Simulation summary

| Crystal | Space group | Method | Volume [A^3/atom] | expt. |
|---|---|---|---|---|
| Zn6S5Se | C2 | DFT-PBEsol | 19.7 | - |
| In3Ga2As4Sb | Cm | SevenNet-l3i5+D3(BJ) (machine-learned potential) | 27.5 | - |
| hcp indium | - | PET-MAD-S 1.6 (machine-learned potential) | 26.1 | In (I4/mmm): volume = 25.49 Å³/atom (diffraction) |
| Rb2Cd2OSeS | P-1 | hybrid DFT (HSE06) | 26.8 | - |
| Y2ZnSi | C2/m | r²SCAN+D3(BJ) | 21.5 | - |
| Ti2Ge | P-62m | DFT-PBEsol | 15.9 | - |
| BaYAgIn | Imm2 | DFT-PBEsol | 29.0 | - |
| HfSiS | P4/nmm | DFT-PBEsol | 16.2 | volume = 16.52 Å³/atom (diffraction) |